DFT results

| Compound | Symmetry | System | lab value | Functional | Remark | Result |
|---|---|---|---|---|---|---|
| 4H-BaMnO3 | P63/mmc | neutral Ba vacancy (site 1 of 2), 40-atom cell | - | GGA-PBEsol | not the ground state | mean outward relaxation of the nearest neighbours around the defect 0.011 Å; largest displacement magnitude among host-lattice atoms 0.090 Å |
| TaS2 | R-3m | 2D form, 2-layer | TaS2 (P63/mmc): work function = 5.6 eV | PBE+D3(BJ) | - | electron work function 5.08 eV |
| InGaPAs | R3m | (11-20) surface, 4.1 Å film | - | revPBE+D3(BJ) | doubtful: it includes the strain energy of another functional's geometry | γ_surf 0.75 J m-2 |
| HfO2 | - | (001) film, about 8 Å thick | - | HSE06@PBE | - | E_vac − E_CBM 1.68 eV |
| In3GaS4 | - | 2D form | - | SevenNet-0 (machine-learned potential) | - | mixing energy relative to isostructural GaS and InS sheets 11.35 meV per atom |
| ZrSiC2 | R3m | boron dopant on a carbon site (next to 1 Si), ε_biaxial = +3.6%, strain plane (0001) in the ordered-cell basis, doping level 1/14 | - | GGA-PBEsol | - | ΔE_sub 2.17 eV |
| IrPdGe | P4/nmm | gold dopant on a palladium site, substituted fraction x = 1/8 | - | r²SCAN | - | density of states within about 0.4 eV of the Fermi energy 0.571 states/eV per atom |
| (0001) Mo3InTe3 surface | P63/m | 6.9 Å thick film | - | GGA-PBE | - | electron work function 4.34 eV |
| Ge2N2O | Cmc21 | - | - | GGA-PBE | - | computed energy gap 2.58 eV |
| Hf4CN3 | Cmmm | Zr substituting for Hf (next to 2 C and 4 N), 25% Zr | - | GGA-PBEsol | - | density of states within about 0.4 eV of the Fermi energy 0.261 states/eV per atom |
| Pb2Si3Ge5 | Cm | - | - | GGA-PBE | - | crystal density 5.524 g/cc; mean nearest-neighbor separation 2.494 Å; a-axis length 13.82 Å; cell parameter along the b axis 4.143 Å; length of lattice vector c 10.32 Å; interaxial angle β in the conventional cell 118.7 degrees |
| HfSSe | P3m1 | 2D form, 5-layer | - | PBE0@PBE | doubtful: the k-mesh, or the interpolation on it, may be too coarse | E_vac − E_CBM 4.40 eV |
| InGaSe2 | R3m | Zn substituting for Ga, 1 in 7 | - | PBE+D3(BJ) | - | ΔE_sub 0.56 eV |
| LiCaP | P31m | indium dopant on a lithium site, substituted fraction x = 1/9 | - | HSE06@PBE | - | computed maximum bandgap in the neighbourhood of the Fermi energy 1.242 eV; computed gap between the highest occupied and lowest unoccupied levels 1.242 eV |
| LaI3 | R-3 | 2D form, 2-layer | - | PBE+D3(BJ) | - | IP 6.72 eV |
| (100) TiTaGe2Si2 surface | C2 | 8.5 Å thick film | - | vdW-DF | doubtful: it includes the strain energy of another functional's geometry | γ_surf 1.38 J m-2 |
| Pb3SnS4 | P4/mmm | - | - | r²SCAN | - | computed gap between the highest occupied and lowest unoccupied levels 0.069 eV |
| TaNb3N4 | Pmm2 | - | - | PET-OMat-S (machine-learned potential) | - | mean atomic volume 11.1 Å³/atom |
| (100) WMoSi4 surface | Cmmm | 11.4 Å thick film | - | r²SCAN | - | electron work function 4.17 eV |
| Pt4SSe7 | Pm | iron dopant on a platinum site (site 3 of 3), substituted fraction x = 1/8 | - | r2SCAN+rVV10 | - | ΔE_sub 0.94 eV |
| ZrTa2C3 | P-3m1 | tungsten dopant on a tantalum site, substituted fraction x = 1/8 | - | GGA-PBEsol | - | density of states within about 0.4 eV of the Fermi energy 0.309 states/eV per atom |
| Bi2Sb4Te5Se4 | - | sheet | - | HSE | - | computed energy gap 0.97 eV |
| CoAl2 | I4/mmm | - | - | WC | - | density of states within about 0.2 eV of the Fermi energy 0.468 states/eV per atom; avg. Fermi velocity v_F 3.332 10⁵ m/s |
| (110) Mg3ZnO4 surface | P4/mmm | 8.5 Å thick film | - | PBE+D3(BJ) | - | computed minimum direct energy gap 2.810 eV |
| NiAs-type MoN | P63/mmc | - | - | GGA-PBE | - | density of states within about 0.2 eV of the Fermi energy 0.798 states/eV per atom; avg. Fermi velocity v_F 3.645 10⁵ m/s |
| Hf2ZrTiO8 | P-42m | neutral titanium antisite on the hafnium site, 24 atoms/cell | - | GGA-PBEsol | - | computed maximum bandgap in the neighbourhood of the Fermi energy 2.748 eV; computed gap between the highest occupied and lowest unoccupied levels 2.748 eV |
| HfWO4 | P21/c | - | - | LDA | - | mean atomic volume 11.5 Å³/atom |
| TaW2N3 | P-6m2 | neutral vacancy on the nitrogen sublattice (next to 3 Ta and 3 W), 24 atoms/cell | - | GGA-PBE | - | density of states within about 0.4 eV of the Fermi energy 0.392 states/eV per atom |
| ZrSnS4 | P-3m1 | chlorine dopant on a sulfur site (site 2 of 4), substituted fraction x = 1/24 | - | PBE+D3(BJ) | doubtful | net spin magnetic moment per cell 0.229 μB; maximum atom-resolved spin moment 0.019 μB |
| alpha-quartz SiO2 | P3221 | (0001) surface, 9.1 Å film | SiO2 (phase not stated): electron affinity = 0.9 eV | HSE06@PBE | - | E_vac − E_CBM 4.12 eV |
| Mg3As2P4 | P-43m | - | - | GGA-PBEsol | - | ΔH_f -0.09 eV atom⁻¹ |
| Mg2AgZn | Fm-3m | - | - | PET-OMat-S (machine-learned potential) | - | ΔH_f -0.16 eV atom⁻¹ |